Calculated properties

Compound  Symmetry  Case  Theory  Remark  Top optical phonon [cm-1]  experiment
NiWO$_{4}$  P2/c, #13  (001) in-plane biaxial strain of +2%  DFT-PBEsol  not the ground state; without LO-TO splitting  816  unstrained NiWO4 (monoclinic wolframite, P2/c): highest zone-centre phonon = 892 cm⁻¹ (single crystal, 300 K, polarized Raman scattering)
Ga$_{3}$B$_{2}$P$_{3}$Sb$_{2}$  R3m, #160  (0001) in-plane biaxial strain of +1%, no out-of-plane cell relaxation  DFT-r2SCAN  without LO-TO splitting  671  -
Sn$_{2}$TiS$_{3}$Se$_{3}$  P3m1, #156  at 1 GPa  rVV10  without LO-TO splitting  321  -
In3Al2P4Sb  R3m  -  DFT-r2SCAN  without LO-TO splitting  436  -
Ag3AsSe4  P-43m  -2.4% biaxial strain in the (111) plane  DFT-HSE06  without LO-TO splitting  271  -
InGaN2  P3m1  -  DFT-r2SCAN  without LO-TO splitting  661  -
ZrSn$_{3}$S$_{6}$Se$_{2}$  R$\bar{3}$m, #166  -  DFT-r2SCAN  without LO-TO splitting  327  -
CsKCaBrI$_{3}$  Imm2, #44  lattice parameters set to CsRbCaBrI$_{3}$ values  HISS  without LO-TO splitting  214  -
K2TeI6  Fm-3m  -  AM05  without LO-TO splitting  168  -
TaNb$_{2}$Al$_{9}$  Fmmm, #69  -  PET-MAD-S 1.6 (machine-learned potential)  without LO-TO splitting  374  -
MgPt$_{2}$Al  P4/mmm, #123  -  MACE-MPA-0 (machine-learned potential)  without LO-TO splitting  298  -
Hg2CdSeTe2  Cm  -  PET-OMat-S (machine-learned potential)  without LO-TO splitting  162  -
ordered CdSn$_{0.5}$Ge$_{0.5}$N$_{2}$  I$\bar{4}$, #82  -  DFT-PBEsol  without LO-TO splitting  710  -
CrB-type YSi  Cmcm, #63  -  DFT (LDA)  without LO-TO splitting  356  -
Mg2HgZn3Se6  P3m1  -  DFT-PBEsol  without LO-TO splitting  322  -
Cd$_{3}$BeS$_{2}$Te$_{2}$  R3m, #160  -  DFT-r2SCAN  without LO-TO splitting  575  -
Cs2NaHgF6  Fm-3m  at 4 GPa  DFT-r2SCAN  without LO-TO splitting  460  -
Pb$_{3}$SnSe$_{2}$Te$_{2}$  R3m, #160  -  PET-MAD-S 1.6 (machine-learned potential)  without LO-TO splitting  149  -
LiBTiO$_{4}$  I$\bar{4}$, #82  -  DFT-PBEsol  without LO-TO splitting  896  -
GaAl4N2P3  I-4m2  +1.6% biaxial strain in the (001) plane, other dimensions held  DFT-r2SCAN  without LO-TO splitting  593  -
YZn  Cmcm, #63  lattice parameters set to YAl values  DFT-PBEsol  without LO-TO splitting  176  -
MgNi$_{2}$Cu$_{3}$  P6/mmm, #191  -  EAM (force field)  without LO-TO splitting  310  -
Ir$_{2}$Cu$_{2}$Ni  R$\bar{3}$m, #166  lattice parameters set to Ir$_{2}$Cu$_{2}$Pd values  PET-OMat-S (machine-learned potential)  without LO-TO splitting  223  -
CuHg$_{2}$GaS$_{4}$  I$\bar{4}$, #82  -  PET-OMat-S (machine-learned potential)  without LO-TO splitting  316  -
In$_{4}$SnO$_{8}$  C2/m, #12  uniaxial ε_[001] = -2.4%, ε$_{⊥}$ = 0  DFT-PBEsol  without LO-TO splitting  697  -
ZrMoSe$_{4}$  P$\bar{6}$m2, #187  -  DFT (LDA)  without LO-TO splitting  319  -
SrBi2TiO6  R3  at 4 GPa  DFT-PBEsol  without LO-TO splitting  639  -
MgCd3S4  P3m1  -  DFT-r2SCAN  without LO-TO splitting  362  -
SiS2  Ibam  -  DFT-HSE06  without LO-TO splitting  624  SiS2 (bulk chain structure of edge-sharing tetrahedra, Ibam): highest zone-centre phonon = 630 cm⁻¹ (Raman)
ScHfMo$_{4}$  F$\bar{4}$3m, #216  at 10 GPa  DFT-HSE06  without LO-TO splitting  352  -
In4GeS3  I4/mmm  +1% uniaxial strain along [100]  PET-OMat-S (machine-learned potential)  without LO-TO splitting  199  -
KAsF$_{6}$  R$\bar{3}$, #148  uniaxial strain ∥ [0001]: -3%  DFT-PBEsol  without LO-TO splitting  657  unstrained KAsF6 (R-3): highest zone-centre phonon = 703 cm⁻¹ (powder, infrared absorption)